Simulation summary

rhombohedral HgCdHf₂O₆ [R3] by HSE06 => volume 13 Å³/atom
orthorhombic Zn₂BeS₃ [Cmc2₁] by HSE06 with spin-orbit coupling where it matters, at 300 K => m*_DOS,h (HSE06) 0.99 m0
CdI2-type GeI₂ [P3̄m1] by r²SCAN+rVV10 => volume 36 Å³/atom [lab value: GeI2 (P-6m2): volume = 32.94 Å³/atom (diffraction)]
Ca3Cd2O5 [Immm] by r²SCAN+rVV10 => G-modulus 68 GPa, Young's modulus 175 GPa
MgSbTe2I [P321] by rev-vdW-DF2 => computed direct band gap 0.89 eV
monoclinic Ba₃(O₂)₇ [C2/m] by r²SCAN+rVV10 => G-modulus 11 GPa, Young's modulus 31 GPa
Hf2Rh5Ga [Pbam] by r2SCAN => magnetic moment 0.0 μ_B/atom
monoclinic NaSiSe₂ [P2/c] by r2SCAN => G-modulus 14 GPa, Young's modulus 34 GPa
monoclinic TaReO₆ [P2₁], silver interstitial defect by BEEF-vdW => change in total cell magnetisation on addition of one silver atom 0.00 μB
tetragonal Mn₄Fe₃CuAs₄ [P4/nmm] by r2SCAN => calculated density 7.07 g/cm^3, formation energy with respect to competing phases 15 meV atom⁻¹, E_coh per atom 3.81 eV per atom, N(EF) 0.20 per eV per atom
trigonal Ni₆V₂O₉ [P3̄1m] by PBE0 => volume 10 Å³/atom
monoclinic BaNbF₆ [C2/m] by HSE06 => computed Eg 2.3 eV
LaSCl [F-43m] by HSE06 => computed Eg 4.4 eV
trigonal CuZr₁₆CN₁₄ [P3m1], no spin by r2SCAN => E_form -1.7 eV per atom
tetragonal FrAl₂SbTe₂ [P4̄m2] by r²SCAN+D4 => volume 35 Å³/atom
monoclinic Ta₂O₅ [C2/c] by r2SCAN => G-modulus 78 GPa, Young's modulus 198 GPa [lab value: Ta2O5 (phase not stated): shear modulus = 58 GPa (effective C44 of textured sputtered film, surface acoustic waves), Young's modulus = 119 GPa (film, e-beam deposited on Co-Cr substrate)]
tetragonal Sr₃Nb₂O₇ (103) [I4/mmm] by r2SCAN => WF 2.8 eV
monoclinic HgGaO₂ [C2/m] by r²SCANh => magnetic moment 0.0 μ_B/atom
monoclinic La₃CuO₆ (111̄) [P2/m] by r²SCAN+U (remark: may be polar) => E_surf 1.0 J/m²
rhombohedral Lu₂Y₂ScGe₃ [R3̄m] by r2SCAN => calculated density 7.07 g/cm^3, formation energy with respect to competing phases 21 meV atom⁻¹, E_coh per atom 4.96 eV per atom, N(EF) 0.48 per eV per atom
orthorhombic ZnAl₂GeN₄ [Pmn2₁], hafnium on the aluminum site by a hydrogen-like model (on r²SCAN's band mass) (remark: a hydrogen-like estimate) => HSE06 hafnium donor ionization energy 0.05 eV, deepest defect transition level measured from the nearer of the VBM and CBM (HSE06) 0.05 eV
tetragonal MgBeSn₂As₄ (110) [I4̄] by r²SCAN+rVV10 (remark: from the mean of two faces 0.4 eV apart; about 0.3 eV less on a face of like energy) => semilocal EA 4.28 eV, depth of the valence band maximum below the vacuum level in semilocal DFT 5.20 eV
tetragonal CuV₂O₆ [I4̄2d] by HSE06 => magnetic moment 0.0 μ_B/atom
double perovskite Ba₂SmSbO₆ (210) by r2SCAN => E_surf 1.3 J/m²
monoclinic Mo₄Cr₄Re₄Si₂₃ [C2] by r2SCAN => magnetic moment 0.0 μ_B/atom
hexagonal Mo₂N (101̄3) [P6₃/mmc] by r2SCAN => E_surf 2.9 J/m²
orthorhombic CaRhO₃ [Cmcm] by r2SCAN => E_form -1.9 eV per atom
monoclinic Ir₉(NH₃)₂(AsS)₉ [P2₁] by HSE06 => HSE06 band gap of the free-standing monolayer 1.05 eV
rhombohedral Al₂F₇ (011̄2) [R3m] by r2SCAN => E_surf 0.8 J/m²
tetragonal W₇Ge [P4/nmm] by r2SCAN => G-modulus 162 GPa, Young's modulus 409 GPa
tetragonal LaO(O₂) [P4̄m2], (001) face by r2SCAN => E_surf 0.1 J/m²
orthorhombic La₂SmO₃I₃ [Cmme] by an optimally tuned hybrid (remark: 4f levels left out) => computed Eg 6.0 eV